First-principles data

| crystal | symmetry | method | remark | result | measured |
|---|---|---|---|---|---|
| ThAg2As2 | P-3m1 | HSE06 hybrid DFT | - | volume 22.8 Å³/atom | - |
| TlGa(BO3)2 | R-3 | r2SCAN meta-GGA | - | hole mass in the heaviest direction 5.20 mₑ; holes' distance to the next band at their edge 0.52 eV; least vertical distance from the electrons' band to the next, near its edge 4.33 eV; holes' least distance to the next band, among the states near their edge 0.17 eV | - |
| NaAg5Se | P4/nmm | r²SCAN+rVV10 | - | volume 18.7 Å³/atom | - |
| antiperovskite Mg3SbN | - | DD-r²SCANH with spin-orbit coupling | - | calculated band gap 1.48 eV | Mg3SbN (Pm-3m): smallest direct gap 1.3 eV (film, 295 K, optical absorption onset) |
| Cr3Pt | Pm-3n | r2SCAN meta-GGA | - | volume 13.9 Å³/atom | volume 13.08 Å³/atom (diffraction) |
| MgZrCu2 | Fm-3m | r2SCAN meta-GGA | - | formation energy -0.18 eV/atom | - |
| TlInI2 | R-3m | HSE06+D3 | - | calculated band gap 1.91 eV | - |
| K2NiP | P21/m | r²SCAN+rVV10 | - | volume 33.2 Å³/atom | - |
| Si9Sb | I-4m2 | r²SCAN+rVV10 | - | volume 21.2 Å³/atom | - |
| K2Ag3BH4 | P-3 | r²SCAN+rVV10, for the best-conducting or the mean polarisation | - | energy of the lowest plasmon for the best-conducting or the mean polarisation 3.00 eV | - |
| LiTb2CdPb2 | P3m1 | r2SCAN meta-GGA | 4f levels left out | calculated band gap 0.00 eV | - |
| Li3Cu2P2 | R-3m | r²SCAN, for the best-conducting or the mean polarisation | - | energy of the lowest plasmon for the best-conducting or the mean polarisation 1.81 eV | - |
| Ca2Pd3Au | R-3m | r2SCAN meta-GGA | - | net magnetic moment 0.00 μB/atom | - |
| NaLi2TaSe4 | I-42m | r2SCAN meta-GGA | - | volume 27.0 Å³/atom | - |
| BiHg2BeF7 | Pc | HSE06 hybrid DFT | - | calculated least direct gap 4.17 eV; calculated band gap with spin-orbit coupling 3.99 eV; density 6.69 g/cm³; energy above competing phases 39 meV/atom | - |
| TaOI2 | Pmmn | HSE06 hybrid DFT | - | calculated least direct gap 1.87 eV | - |